According to r²SCAN, VKRb2OF5 [I4mm] has a highest spin moment of any atom of 0.760 Bohr magnetons.

According to HSE06+D3(BJ), a sheet of Hf3VSe6Te2 [Pm] (2 layers) has a magnetic moment per atom of 0.1 μB per atom.

According to TASK, IrCa4O6 [R-3c] has a highest spin moment of any atom of 0.617 Bohr magnetons. When it is measured, the ordered moment is 0.42 μB (for Ir, taking the moments' arrangement from a calculation, at 4 K, by neutron diffraction, on a powder).

At the SOGGA level, a 2D sheet of CoC4N2H8O4 [C2/m] (1 ML) shows a highest spin moment of any atom of 2.570 Bohr magnetons.

At the HISS level, Al4Pt2Co [C2/m] shows a theoretical E_gap of 0.0 eV.

According to HSE06+D3(BJ), I_Te in CdI2-type hafnium ditelluride (1 of 18 replaced) has a density of states N(E) averaged over approximately EF ± 0.4 eV of 0.216 states/eV per atom.

At the HSE06 level, KIrF6 (potassium hexafluoroiridate(V)) [R-3m] shows a theoretical E_gap of 1.9 eV.

At the r2SCAN+SOC level, Sb_As (next to 4 In) in Ga2In5P5As2 [Imm2] (1 of 4 replaced) (remark: doubtful: it includes the strain energy of another functional's geometry) shows a ΔE_sub of 0.7 eV.

According to r2SCAN+rVV10, Zn_Au in SnIn2AgAu2 [P-4m2] (1 of 8 replaced) has a density of states N(E) averaged over approximately EF ± 0.4 eV of 0.335 states/eV per atom.

At the GGA-PBEsol level, the MgZn2-type EuMg2(10-10) surface (thickness t = 16.2 Å) shows a workfunction of 3.0 eV.

At the GGA-PBEsol level, the CaSrO2(110) surface [P4/mmm] (thickness t = 12.4 Å) shows an electron affinity χ of 1.0 eV.

According to r2SCAN+rVV10, Sn2SeSTe2 [Pm] has a mean atomic volume of 29 Å3/atom.

At the HISS level, a thin (110)-oriented layer of PtLa (roughly 13 Å in thickness, outermost La sites occupied by Sc) shows a density of states N(E) averaged over approximately EF ± 0.2 eV of 0.456 states/eV per atom.

According to MACE-MPA-0+D3(BJ) (machine-learned potential), a neutral Ga vacancy (5-fold site) in Sc3In3Ga2N8 [Cm] (48-atom cell, from the pure elements) has a formation enthalpy of 1.9 eV.

According to r²SCAN, V_Se^{0} (site 1 of 3) in a sheet of SnZrSe4 (36-atom supercell) has a thickness d from the bottommost to the topmost atom of 4.448 angstrom, an average nearest-neighbor outward relaxation at the defect site of 0.231 angstrom and a largest atomic shift in the host crystal of 0.254 angstrom.

According to TM, H_i^{0} in In4Mg7Ca3 [P-1] (28-atom supercell) has a density of states N(E) averaged over approximately EF ± 0.4 eV of 0.449 states/eV per atom.

At the mBEEF level, the (110) surface of HfFePtAl [F-43m] (4.4 Å film) (remark: doubtful: it includes the strain energy of another functional's geometry) shows a γ_surf of 1.9 J m⁻².

According to HSE12s, a 2D sheet of Ga2SeS [Pm] (2-layer stack) has a theoretical E_gap of 2.6 eV.

At the r²SCAN level, Nb2Ta2C5 [Cm] shows an average distance between Ta and its 6 nearest neighbours of 2.205 angstrom and an average distance between Nb and its 6 nearest neighbours of 2.212 angstrom.

According to v2-sregTM, Cu2Ni5 [C2/m] has a magnetic moment per atom of 0.4 μB per atom.

According to r²SCAN, Cr_Ge in chalcopyrite zinc germanium arsenide (1 of 8 replaced) has a cell spin magnetic moment of 2 Bohr magnetons and a highest spin moment of any atom of 2.646 Bohr magnetons.

According to r2SCAN+D4, the Al2NP(010) surface [Cm] (thickness t = 8.7 Å) has an electron affinity χ of 3.9 eV.

According to GGA-PBEsol, the Al2Ir3Mn(10-10) surface [P-3m1] (thickness t = 3.7 Å) has a density of states N(E) averaged over approximately EF ± 0.2 eV of 0.997 states/eV per atom, an electron spin polarization in an energy window around EF of 31.77 % and a highest spin moment of any atom of 3.226 Bohr magnetons.

According to r²SCAN, Cu_Mo^{0} (8-fold site) in CuMo4Nb5 [P4/mmm] (relative to the pure elements, supercell of 40 atoms) has a formation enthalpy of 0.9 eV.

At the GGA-PBEsol level, MoW5Ta4 [P4/mmm] shows an elastic stiffness constant C33 of 439.3 GPa, an elastic stiffness constant C44 of 94.05 GPa, a polycrystalline Poisson's ratio ν (Hill average) of 0.332, a vL (polycrystal) of 4.807 km s⁻¹, an aggregate shear-wave velocity VS of 2.412 km s⁻¹ and an elastic-constant Debye temperature TD of 317.7 K.

At the LDA level, InAg2Sr2 [P4/mbm] shows a density of states N(E) averaged over approximately EF ± 0.2 eV of 0.573 states/eV per atom.

At the LDA level, C substituting for Si in B20 NiSi [P213] (1 in 16) shows a density of states N(E) averaged over approximately EF ± 0.4 eV of 0.334 states/eV per atom.

At the MACE-MPA-0 (machine-learned potential) level, N_O (site 2 of 2) in LuGe2TaO8 [I-4] (1 of 16 replaced) shows a ΔE_sub of 4.5 eV.

According to AM05, the (010) surface of Y6N5F [C2/m] (5.2 Å film) (remark: doubtful: it includes the strain energy of another functional's geometry) has a γ_surf of 3.0 J m⁻².

According to PBEsol+DMFT, CoYSb2 [P4/nmm] has a largest long-lived d-shell local moment in the paramagnetic state of 0.619 Bohr magnetons, a largest instantaneous d-shell magnetic moment of 1.485 Bohr magnetons and a ratio of the quasiparticle effective mass to the band mass of 2.122.

According to GGA-PBEsol, TaTlRa2O6 [Fm-3m] has a theoretical minimum direct energy gap of 2.410 eV.

At the r²SCAN level, the (11-20) surface of YPdAs [P63mc] (8.6 Å film) shows a valence band maximum below the vacuum level of 4.0 eV.